DFT results

* Hg2Sn2S3Te (Pmmm, no. 47): BLYP (remark: doubtful: it includes the strain energy of another functional's geometry) ΔE_f -0.4 eV atom⁻¹
* In7AlP3Sb5 (P3m1, no. 156), biaxially strained by +0.8% in the (0001) plane: vdW-DF2 total energy per atom referenced to zero strain 1.039 meV atom⁻¹, average in-plane normal stress (+ tensile, − compressive) 0.571 GPa
* CuRu2P2I2 (F-43m, no. 216): MACE-MPA-0 (machine-learned potential) wavenumber of the lowest-lying optical phonon at the Brillouin zone centre (negative if imaginary) 46.22 cm^-1
* Pb2HfTiO6 (P4/mmm, no. 123): DFT-PBE wavenumber of the lowest-lying optical phonon at the Brillouin zone centre (negative if imaginary) -259.2 cm^-1
* Si2GeO6 (C222, no. 21), biaxially strained by -1.6% in the (001) plane: SevenNet-0 (machine-learned potential) V/N 15 Å³ per atom
* MgTi4O8 (R-3m, no. 166), biaxially strained by +0.5% in the (0001) plane: MACE-MPA-0 (machine-learned potential) total energy per atom referenced to zero strain 0.555 meV atom⁻¹, average in-plane normal stress (+ tensile, − compressive) 1.509 GPa
* MnNbP2 (P-3m1, no. 164), in the unit cell of MnVP2: DFT-PBE DOS near E_F (about ±0.2 eV) 0.540 states/eV per atom, average Fermi velocity 3.391 10⁵ m/s, spin polarization ratio near the Fermi energy 1.33 %, largest on-site spin moment 1.320 Bohr magnetons
* KCuH3 (I4/mcm, no. 140), under uniaxial strain of +2.4% in the [110] direction: PET-OMat-S+D3(BJ) (machine-learned potential) V/N 11 Å³ per atom
* AgP2BiS6, sheet, on the lattice of AgP2BiSe6: HSE06+D3(BJ) (remark: doubtful: a control may not isolate what it is meant to, or may not be quite as described) VBM depth below vacuum 7.2 eV
* Be3MgS2Te2 (R3m, no. 160): DFT-PBE C13 30.83 GPa, C33 129.9 GPa, C44 28.98 GPa
* antifluorite lithium telluride: PBE0@PBE calculated E_gap 3.8 eV
* Pb2SnTiO6 (P4mm, no. 99): AM05 directionally averaged hole effective mass (harmonic mean) 0.598 m_e
* copper(II) selenide (P4_2/mmc, no. 131): DFT-PBEsol ρ 5.790 g/cm³, mean nearest-neighbor separation 2.389 angstrom, lattice parameter along the a axis 3.622 angstrom, lattice constant c 6.229 angstrom, mean Se-site bond distance (CN = 4) 2.389 angstrom [experiment: CuSe (klockmannite (α), P63/mmc): density = 5.99 g/cm³]
* Ti2IrPdSi4 (Pm, no. 6): DFT-r2SCAN V/N 15 Å³ per atom
* RhCo (P3m1, no. 156): SevenNet-l3i5 (machine-learned potential) V/N 13 Å³ per atom
* TiRu2Al (Fm-3m, no. 225), in the unit cell of TiNi2Al: DFT-r2SCAN DOS near E_F (about ±0.2 eV) 0.782 states/eV per atom, average Fermi velocity 3.739 10⁵ m/s, arithmetic mean of the Voigt and Reuss shear moduli 134.8 GPa, Young's modulus (Voigt–Reuss–Hill average) 357.6 GPa, C11 524.8 GPa, C12 253.5 GPa
* LiFeF4 (I4_1/amd, no. 141): mBJ (remark: not the ground state) net magnetization 0.8 Bohr magnetons per atom
* KSb2NbO6 (P4mm, no. 99): DFT-HSE06 calculated E_gap 1.7 eV
* GeSi5N8 (I-4), +1.5% biaxial strain in the (100) plane: HSE06@PBE calculated E_gap 4.9 eV
* MgZnSSe (R3m): PET-OMAD-S (machine-learned potential) B_0 75 GPa
* niobium phosphide (Fm-3m, no. 225): SevenNet-l3i5 (machine-learned potential) V/N 16 Å³ per atom
* Pb4STe3 (Pm): DFT-PBEsol (remark: doubtful) directionally averaged hole effective mass (harmonic mean) 0.135 m_e
* rhombohedral LaAlO3 (R-3c), -1% biaxial strain in the (0001) plane: r2SCAN0 calculated E_gap 6.6 eV [experiment: unstrained LaAlO3 (R-3c): band gap = 5.6 eV (single crystal, optical measurement)]
* Pt3IrGe2Si2 (Pm): LDA (VWN) DOS near E_F (about ±0.2 eV) 0.252 states/eV per atom
* Sc2GaAlO6 (P-6m2, no. 187), biaxially strained by -3% in the (0001) plane: DFT-r2SCAN effective mass of electrons 0.62 m_e
* AgAl (Cmmm, no. 65): DFT (LDA) V/N 16 Å³ per atom [experiment: AgAl (R-3m): volume = 17.18 Å³/atom (diffraction)]
* Ge2SeTe, sheet, +1.5% biaxial strain in its plane: DFT (LDA) E_vac − E_CBM 4.0 eV
* MoAs2 (Pa-3): optB88-vdW calculated E_gap 0.0 eV [experiment: MoAs2 (C2/m): band gap = 0 eV (a metal, no gap)]
* Nb6GaPb (Pm-3, no. 200): DFT-PBE V/N 18 Å³ per atom
* MnCoSSe, free-standing 2D crystal: DFT-PBEsol mean nearest-neighbor separation 2.183 angstrom, thickness excluding van der Waals radii 2.594 angstrom, lattice parameter along the a axis 3.587 angstrom, b lattice parameter 3.609 angstrom, mean Co-site bond distance (CN = 8) 2.382 angstrom
* Cs5LiS3 (P-62m), at 2 GPa: HSE06@PBE calculated E_g (direct) 2.532 eV
* ferroelectric LiTaO3 (R3c): PET-MAD-S 1.6+D3(BJ) (machine-learned potential) (remark: without LO-TO splitting) ω_max(Γ) 913 cm^-1